- Al5GaSe4S2, nanosheet: GGA-PBE mean distance to the nearest neighbour 2.397 Å, height between the outermost atoms 4.990 Å, lattice constant a 3.724 Å, lattice constant b 19.30 Å, mean distance from Ga to its 4 nearest neighbours 2.462 Å, mean distance from Al to its 4 nearest neighbours 2.467 Å
- HfWO4 (P2_1, No. 4): SevenNet-0 (machine-learned potential) shear modulus (Hill average) 53.32 GPa, Young's modulus (Hill average) 144.1 GPa, Poisson's ratio (Hill average) 0.351, longitudinal speed of sound in a polycrystal 4.831 km/s, transverse speed of sound in a polycrystal 2.315 km/s, elastic Debye temperature 339.8 K
- β-InSe (P63/mmc), sheet, 1 layer: PET-OMat-S+D3(BJ) (machine-learned potential) lowest optical phonon at the zone centre (negative if imaginary) 26.59 cm⁻¹
- ordered ZnSn0.5Si0.25Ge0.25N2 (P1, No. 1): r²SCAN density 6.099 g/cm³, mean distance to the nearest neighbour 1.894 Å, lattice constant a 5.296 Å, lattice constant b 5.604 Å, lattice constant c 6.529 Å, mean distance from Si to its 4 nearest neighbours 1.759 Å
- W2MoS3Se3 (Cm, No. 8), nanosheet, 2-layer: PBE+D3(BJ) hole mass (harmonic mean over directions) 1.065 m_e
- rock-salt tin antimonide, (110) surface plane, d_slab = 17.2 Å: GGA-PBE density of states within about 0.2 eV of the Fermi level 0.518 states/eV per atom
- GaAlN2 (Pmc21), Ge substituting for Al, 1 in 8: SevenNet-0 (machine-learned potential) substitution energy 2.81 eV
- Mg5ZnSi2O10 (C2/m): rigid-ion Morse (force field) elastic Debye temperature 684.5 K
- ordered AlS0.5Se0.5 (P-6m2, No. 187): r²SCAN+D4 mean electron effective mass 0.52 m_e
- TiNiSi2 (Pmmn, No. 59), (100) surface plane, d_slab = 3.8 Å: GGA-PBE (remark: doubtful: it includes the strain energy of another functional's geometry) surface energy 1.33 J/m2
- ZrSn3O8 (Immm, No. 71), neutral O vacancy (V_O) (site 1 of 3), 24 atoms per supercell, pure elements as reference: r²SCAN formation energy 4.90 eV
- Si2CGe (P3m1, No. 156), (11-20) surface plane, d_slab = 5.2 Å: PET-OMat-S (machine-learned potential) surface energy 0.56 J/m2
- Mg5HgSTeSe4 (Cm, No. 8): GGA-PBEsol mean distance from Te to its 4 nearest neighbours 2.731 Å, mean distance from Se to its 4 nearest neighbours 2.599 Å
- W2MoSi6 (C222, No. 21): GGA-PBE lattice constant a 4.613 Å, lattice constant b 7.998 Å, lattice constant c 6.632 Å
- CaSc2CO2 (I4/mmm, No. 139), neutral C vacancy (V_C), 30 atoms per supercell, pure elements as reference: SevenNet-l3i5 (machine-learned potential) formation energy 1.49 eV
- alane (R-3c, No. 167), (11-20) surface plane, d_slab = 4.5 Å: PBE0@PBE theoretical smallest direct gap 4.897 eV; vs measured: bulk AlH3 (R-3c): optical gap 3.72 eV (powder, UV-vis diffuse reflectance absorption edge)
- Ga4Al2SbPAs4 (C2, No. 5): GGA-PBEsol formation energy -0.32 eV/atom
- molybdenum monoarsenide (P6_3/mmc, No. 194): GGA-PBEsol lattice constant a 3.313 Å, lattice constant c 13.34 Å
- ordered Ta0.5Nb0.5P (Imm2, No. 44), (100) surface plane, d_slab = 6.6 Å: GGA-PBEsol work function 4.71 eV
- BaCd2P2 (P-3m1, No. 164): r²SCAN volume 25.8 Å³/atom
- FeBiI (Pmn2_1, No. 31): PET-OMat-S (machine-learned potential) (remark: without LO-TO splitting) highest zone-center phonon frequency 205 cm-1
- BiSbTe3 (R3m), sheet, 2 layers: PBE0@PBE (remark: doubtful) ionization energy 5.10 eV
- hexagonal Ta5Si3 (P63/mcm), neutral N interstitial, 32-atom cell, Ta-rich: GGA-PBE (remark: doubtful: it includes the strain energy of another functional's geometry) formation energy -3.55 eV
- Ni2TlS2 (I4/mmm, No. 139), (101) surface plane, d_slab = 10.7 Å: GGA-PBEsol density of states within about 0.2 eV of the Fermi level 0.906 states/eV per atom